We ran r²SCAN on an isolated sheet of WMoS2Se2 (uniaxial strain of +0.8% parallel to the shortest primitive vector) and found that its E_strain is 0.657 meV atom⁻¹ and its uniaxial stress (tension positive) is 0.986 N/m. When SnGeO4 [P-3m1, no. 164] (biaxially strained by +2% in the (0001) plane) is calculated with GW (G0W0 from PBE), the computed lowest direct band-gap energy E_dir is 2.181 eV. When PtAl2 [P-3m1] is calculated with PBEsol (remark: without LO-TO splitting), the maximum zone-center phonon frequency (no LO-TO splitting) is 386 cm^-1. We ran LDA on Hf4TiN5 [I4/mmm, no. 139] and found that its volume per atom is 11 Å3/atom. We ran LDA on Fe2PdNiB4 [Pm, no. 6] (remark: doubtful) and found that its average DOS within approximately ±0.2 eV of the Fermi level is 0.324 states/eV per atom. We ran HSE06 on CrI2 (chromium diiodide) [P21, no. 4] (uniaxially strained by -3% along [100]) and found that its computed band-gap energy is 2.1 eV. When ferroelectric LiTaO3 [R3c] (+1.5% uniaxial strain along [11-20]) is calculated with PET-MAD-S 1.6+D3(BJ) (machine-learned potential) (remark: without LO-TO splitting), the maximum zone-center phonon frequency (no LO-TO splitting) is 910 cm^-1. When ZrTaN2 [P-6m2, no. 187] (at 2 GPa) is calculated with PBEsol, the average DOS within approximately ±0.2 eV of the Fermi level is 0.357 states/eV per atom and the average Fermi velocity is 4.588 10⁵ m/s. We ran PBE on Li13Sn5 [P-3m1, no. 164] (uniaxially strained by -1.6% along [1-100]) and found that its average DOS within approximately ±0.4 eV of the Fermi level is 0.183 states/eV per atom. When AuAg9InSn [P4mm] (+2% uniaxial strain along [001]) is calculated with PBE, the volume per atom is 19 Å3/atom. We ran rigid-ion Morse (force field) on ScZnAlO4 [R3m, no. 160] (+1.5% biaxial strain in (0001), no Poisson relaxation) and found that its E_strain is 6.497 meV atom⁻¹ and its avg. in-plane stress (+ = tension) is 6.256 GPa. When wurtzite SiGe (+2.4% biaxial strain in (10-10), no Poisson relaxation) is calculated with PET-OMat-S (machine-learned potential), the softest optical mode frequency at q = 0 (negative if unstable) is 77.75 cm^-1. We ran r²SCAN on WNi [P4/mmm, no. 123] (biaxially strained by -0.8% in the (001) plane) and found that its a is 2.633 Å, its c-axis lattice parameter is 3.765 Å, its mass density is 15.44 g cm⁻³, its average nearest-neighbor distance ⟨d_NN⟩ is 2.633 Å, its shortest bond length from Ni to its first coordination sphere is 2.633 Å and its largest Ni–ligand distance in the first coordination shell is 2.647 Å. When Pb4SSeTe2 [R3m] (+3% biaxial strain in the (0001) plane, other dimensions held) is calculated with LDA, the electron band mass is 0.12 m_0. When Y3Si6N11 [P4bm, no. 100] is calculated with PBEsol (remark: doubtful), the electron band mass is 1.93 m_0. When Co2FeTl [Fm-3m, no. 225] is calculated with SevenNet-l3i5 (machine-learned potential) (remark: without LO-TO splitting), the maximum zone-center phonon frequency (no LO-TO splitting) is 178 cm^-1. We ran MACE-MPA-0 (machine-learned potential) on Ag2AuSn [Pm, no. 6] and found that its softest optical mode frequency at q = 0 (negative if unstable) is 40.66 cm^-1. We ran PET-MAD-S 1.6 (machine-learned potential) on sphalerite-type cadmium telluride and found that its heat of formation is -0.6 eV atom⁻¹. Experiment gives CdTe (F-43m) a formation enthalpy of -24.3 kcal/mol (298 K). We ran PBEsol on Nb4Hf4CN7 [Amm2, no. 38] (at 5 GPa) and found that its volume per atom is 11 Å3/atom. We ran GW (G0W0 from PBE) on LuTaO4 (lutetium tantalate) [P-4m2, no. 115] (remark: doubtful) and found that its computed lowest direct band-gap energy E_dir is 2.701 eV. When PtS2 (platinum(IV) sulfide) [P-3m1, no. 164] (biaxially strained by +2% in the (0001) plane) is calculated with MACE-MPA-0+D3(BJ) (machine-learned potential), the E_strain is 9.271 meV atom⁻¹ and the avg. in-plane stress (+ = tension) is 4.121 GPa. When W3TaSi5 [Cm, no. 8] is calculated with SevenNet-l3i5 (machine-learned potential), the volume per atom is 15 Å3/atom. When MnP-type iron arsenide is calculated with vdW-DF-cx (remark: doubtful: it includes the strain energy of another functional's geometry), the heat of formation is -0.2 eV atom⁻¹. Experiment gives FeAs (Pnma) a formation enthalpy of -43.51 kJ/mol, or -0.2255 eV/atom (westerveldite, 298.15 K). When L10 AgAu (uniaxially strained by +1% along [100]) is calculated with PBE, the volume per atom is 18 Å3/atom. We ran PET-OMAD-S+D3(BJ) (machine-learned potential) on BiSbI [Cm, no. 8] and found that its softest optical mode frequency at q = 0 (negative if unstable) is 23.80 cm^-1. We ran WC on cubic Rb2KFeF6 and found that its computed band-gap energy is 1.6 eV. When MgZnO2 [P3m1, no. 156] is calculated with GW (G0W0 from PBE), the computed band-gap energy is 3.6 eV. As measured, MgZnO2 (alloy, P63mc) has a band gap of 4.5 eV (film). We ran SevenNet-l3i5 (machine-learned potential) on Ti3Ta3C4Si2 [P3m1, no. 156] and found that its heat of formation is -0.8 eV atom⁻¹. When LaRu4P12 [Im-3] (+1% uniaxial strain along [001], other dimensions held) is calculated with r2SCAN+D3(BJ)-ATM, the computed band-gap energy is 0.0 eV. Experiment gives unstrained LaRu4P12 (filled skutterudite, Im-3) a band gap of 0 eV (a metal, no gap). We ran PBEsol on BaSrZr2O6 [Amm2, no. 38] (uniaxially strained by -0.75% along [010]) and found that its computed lowest direct band-gap energy E_dir is 3.416 eV. We ran PBEsol on Ba2CaReS6 [I4/m, no. 87] (uniaxially strained by -2% along [001]) and found that its mean ε_trans is 0.722 %. When GeSi5N8 [R-3m] (at 3 GPa) is calculated with PBE, the computed lowest direct band-gap energy E_dir is 2.433 eV.